First-principles data

MnNBr [P-6m2, no. 187]
functional: r2SCAN meta-GGA
remark: not the ground state
largest spin moment on one atom: 4.454 μB

ilmenite NiTiO3 [R-3, no. 148]
functional: DFT (PBEsol)
largest spin moment on one atom: 1.538 μB
measured: ordered moment = 2.3 μB (for Ni, neutron diffraction)

KEuPd5Ag5 [Cmm2, no. 35]
functional: r2SCAN meta-GGA
largest spin moment on one atom: 6.786 μB

FeBi6Ti4O18 [Fmm2, no. 42]
functional: PBE+U
largest spin moment on one atom: 3.710 μB

MnP-type FeP [Pnma], -1% biaxial strain in the (010) plane
functional: DFT (PBEsol)
largest spin moment on one atom: 0.663 μB
measured: unstrained FeP (MnP type, Pnma): ordered moment = 0.41 μB (for Fe, double-helix order)

ScLaBiFeO6 [R3, no. 146], (0001) in-plane biaxial strain of +1.6%
functional: DFT (PBE)
largest spin moment on one atom: 4.125 μB

NaBa3Ru2O9 [P6_3/mmc, no. 194]
functional: WC
remark: not the ground state
largest spin moment on one atom: 0.001 μB

Ruddlesden-Popper Ca2MnO4 [I4_1/acd, no. 142]
functional: PBE+U
largest spin moment on one atom: 2.980 μB
measured: ordered moment = 2.6 μB (for Mn, 1.5 K, neutron powder diffraction)

BaSrCr2O6 [P63/mmc]
functional: PBE+U
largest spin moment on one atom: 2.040 μB

O3-type NaCrO2
functional: PBE+U
remark: not the ground state
largest spin moment on one atom: 2.900 μB

Ti3VO6 [R3], +2.25% uniaxial strain along [11-20]
functional: DFT (PBEsol)
largest spin moment on one atom: 1.597 μB
energy relative to the unstrained cell: 3.220 meV/atom
uniaxial stress, positive in tension: 4.783 GPa

SrCaTiMnO6 [Pmmm, no. 47]
functional: DFT (PBEsol)
largest spin moment on one atom: 2.569 μB

Y2SbVO7 [Imma]
functional: PBE+U
largest spin moment on one atom: 1.880 μB

LiNi2BiO4 [C2/m, no. 12]
functional: r2SCAN meta-GGA
largest spin moment on one atom: 1.560 μB

KNa4CrO4 [Pmn2_1, no. 31]
functional: r2SCAN meta-GGA
largest spin moment on one atom: 2.740 μB

V5Cd2C3 [R-3m, no. 166]
functional: DFT (PBE)
largest spin moment on one atom: 0.000 μB

CrMnP2S6 [C2, no. 5], (001) in-plane biaxial strain of +1.5%
functional: vdW-DF
largest spin moment on one atom: 4.313 μB
energy relative to the unstrained cell: 3.664 meV/atom
mean in-plane stress, positive in tension: 1.702 GPa

NaCrP2S7 [C2, no. 5]
functional: DFT (PBEsol)
largest spin moment on one atom: 2.641 μB

WVSeTe3 [P3m1], on the lattice of WMoSeTe3
functional: DFT-LDA
largest spin moment on one atom: 0.604 μB

pyrolusite (MnO2), (001) in-plane biaxial strain of -1.5%
functional: LDA+U
largest spin moment on one atom: 2.464 μB
measured: unstrained MnO2 (P42/mnm): ordered moment = 2.34 μB (for Mn)

ordered Na0.5Li0.5FeF3 [Amm2, no. 38], uniaxial [100] strain of +1%, laterally clamped
functional: DFT (PBEsol)
largest spin moment on one atom: 3.646 μB
energy relative to the unstrained cell: 0.000 meV/atom
uniaxial stress, positive in tension: 0.939 GPa

Li2CoO2F [P-3m1, no. 164]
functional: PBE+U
largest spin moment on one atom: 0.000 μB

NaAg2FeO3 [P4_2/mnm, no. 136]
functional: r2SCAN meta-GGA
largest spin moment on one atom: 2.810 μB

ordered EuCd0.5Zn0.5 [P4/mmm, no. 123], at 1 gigapascals
functional: DFT (PBEsol)
largest spin moment on one atom: 6.556 μB

NiClI, nanosheet, under an in-plane biaxial strain of -1.2%
functional: LDA+U
remark: doubtful
largest spin moment on one atom: 1.518 μB

Cd4Mn2S3Se3 [P3m1]
functional: PBEsol0
largest spin moment on one atom: 4.516 μB

VHfZrNbO8 [I-4, no. 82]
functional: DFT (PBEsol)
largest spin moment on one atom: 1.317 μB

Li2MgMn3O8 [R-3m], -2.4% biaxial strain in the (0001) plane, other dimensions held
functional: DFT (PBEsol)
largest spin moment on one atom: 2.693 μB
measured: unstrained Li2MgMn3O8 (cation-ordered cubic spinel, P4332): ordered moment = 3 μB (powder, for Mn, 1.8 K, SQUID magnetisation isotherm up to 7 T)

SrMn2B2O6 [I-42m]
functional: r2SCAN meta-GGA
largest spin moment on one atom: 4.500 μB

NaRuO2 [R-3m, no. 166], -3% [0001] uniaxial strain
functional: RPBE
largest spin moment on one atom: 0.814 μB

CrAlO2Cl2 [Pmm2, no. 25]
functional: SCAN
largest spin moment on one atom: 2.727 μB

Fe3ScC [Pm-3m, no. 221], with the lattice vectors of Fe3AlC
functional: DFT (PBEsol)
largest spin moment on one atom: 0.001 μB
Poisson's ratio (Hill average): 0.273
longitudinal speed of sound in a polycrystal: 8.356 km/s
transverse speed of sound in a polycrystal: 4.668 km/s
elastic Debye temperature: 712.6 K